DFT-r2SCAN predicts that Cd3IrO6 (R-3c) has a crystallographic density Dx of 7.33 g/cm^3, a formation energy with respect to competing phases of 90 meV/atom and an atomisation energy per atom of 3.73 eV atom⁻¹.

r²SCAN+U predicts that cubic perovskite KVF3 has a crystallographic density Dx of 3.45 g/cm^3 and a formation energy with respect to competing phases of -22 meV/atom.

DFT-r2SCAN predicts that orthorhombic MgInO2 (Cmmm) has a total magnetic moment per atom of 0.00 μB/atom.

DFT-r2SCAN gives the (112) surface of LiLaY2TiO7 (P21) an E_surf of 0.94 J/m^2.

DFT-HSE06 predicts that orthorhombic Rb2CrSe2 (Immm) has a formation enthalpy of -1.10 eV atom⁻¹.

r²SCAN+rVV10 predicts that monoclinic Zn2GaSbN4 (P2_1/c) has a formation enthalpy of -0.17 eV atom⁻¹.

r²SCAN+DMFT at 600 K with a fixed double counting, paramagnetic predicts that monoclinic ordered NiCoSe0.5S3.5 (Pm) has a DMFT-calculated electronic gap of the paramagnet of 0.0 eV and a largest screened local moment along one axis from paramagnetic DMFT of 0.60 μB.

r²SCAN+rVV10 predicts that monoclinic AuGa3O6 (P2/m) has a calculated bandgap of 1.73 eV.

DFT-r2SCAN predicts that the (331) surface of TmFeRh2 (Fm-3m) has an E_surf of 1.64 J/m^2.

r²SCAN+rVV10 predicts that orthorhombic NiP (Pbca) has a formation enthalpy of -0.48 eV atom⁻¹.

DFT-r2SCAN gives tetragonal Mn4Cu3Ga (P4/mmm) a crystallographic density Dx of 7.44 g/cm^3 and a Fermi-level density of states of 0.289 per eV per atom.

DFT-r2SCAN predicts that Pd2MnGa (I4/mmm) has a formation enthalpy of -0.59 eV atom⁻¹. As measured, Pd2MnGa (L21, Fm-3m) has a formation enthalpy of -218 kJ/mol.

r²SCAN+rVV10 predicts that Ni3V5Te8 (Pm) has a crystallographic density Dx of 6.69 g/cm^3, a formation energy with respect to competing phases of 98 meV/atom, an atomisation energy per atom of 4.09 eV atom⁻¹ and a Fermi-level density of states of 0.38 per eV per atom.

DFT-r2SCAN gives NaBaAlTeO6 (P4/nmm) a formation enthalpy of -2.24 eV atom⁻¹.

r²SCAN+rVV10 predicts that the (100) surface of Sc4CoPd3Bi4 (P-43m) has an E_surf of 1.28 J/m^2.

DFT-r2SCAN predicts that tetragonal BaZrN2 (P4/nmm) has a shear modulus of elasticity of 42 GPa and an E of 113 GPa.

DFT-r2SCAN gives triclinic AlHfBO5 (P-1) a crystallographic density Dx of 6.36 g/cm^3, a formation energy with respect to competing phases of 57 meV/atom and an atomisation energy per atom of 7.01 eV atom⁻¹.

DFT-r2SCAN gives hexagonal MgMnB4 (P6/mmm) a B0 of 164 GPa.

r²SCAN+rVV10 gives ZrV2S5 (P-1) a formation enthalpy of -1.44 eV atom⁻¹.

DFT-HSE06 gives monoclinic CoTeO4 (P2_1/c) a calculated minimum vertical gap between the valence and conduction bands of 1.78 eV. Experiment gives CoTeO4 (P21/c) a band gap of 2.42 eV (dirutile-type monoclinic, optical absorption spectroscopy).

r²SCAN+rVV10 gives orthorhombic MnSnS2 (Pmn2_1) a crystallographic density Dx of 4.32 g/cm^3, a formation energy with respect to competing phases of 17 meV/atom and an atomisation energy per atom of 4.07 eV atom⁻¹.

DFT-HSE06 predicts that TiO2 (Pnma) has a calculated minimum vertical gap between the valence and conduction bands of 4.95 eV. In experiments on TiO2 (anatase, I41/amd), the smallest direct gap is 3.5 eV.

r²SCAN+rVV10 predicts that Au4PCl (P3) has a volume of 20.5 Å³/atom.

DFT-r2SCAN gives bridgmanite (MgSiO3) a crystallographic density Dx of 4.10 g/cm^3, a formation energy with respect to competing phases of 201 meV/atom and an atomisation energy per atom of 5.85 eV atom⁻¹. Experiment gives MgSiO3 (Pnma) a density of 4.108 g/cm³ (orthorhombic perovskite).

r²SCAN+U predicts that cubic CsFeO2 has a formation enthalpy of -1.76 eV atom⁻¹.

DFT-HSE06 predicts that CdAlSbSe (Pca21) has a calculated bandgap of 1.67 eV.

DFT-r2SCAN predicts that tetragonal Li5Ba4B30 (P4/m) (remark: the magnetic order is undecided) has a total magnetic moment per atom of 0.02 μB/atom.

DFT-r2SCAN predicts that Fe7As16 (C2/m) has a site magnetic moment (max.) of 0.93 μB, a magnetisation μ0M of 0.00 T and an absolute value of the spin polarization at EF of 0.00 %.

r²SCAN+rVV10 gives PbTa2S7 (C2/m) a total magnetic moment per atom of 0.00 μB/atom.

DFT-r2SCAN predicts that rhombohedral Sc5Nb3Fe6Be9Al (R3m) has a shear modulus of elasticity of 71 GPa and an E of 175 GPa.

an optimally tuned hybrid (PBE-based) predicts that orthorhombic CaF2 (Fddd) has an excess of the minimum direct energy gap over Eg as predicted by the optimally tuned hybrid of 0.00 eV, a tuned short-range exact-exchange mixing parameter of 44.0 % and a mean-square spread of the Wannier orbital chosen for optimal tuning of 0.63 Å².

DFT-r2SCAN gives trigonal Ga2IrO6 (P312) a crystallographic density Dx of 7.78 g/cm^3 and an atomisation energy per atom of 4.67 eV atom⁻¹.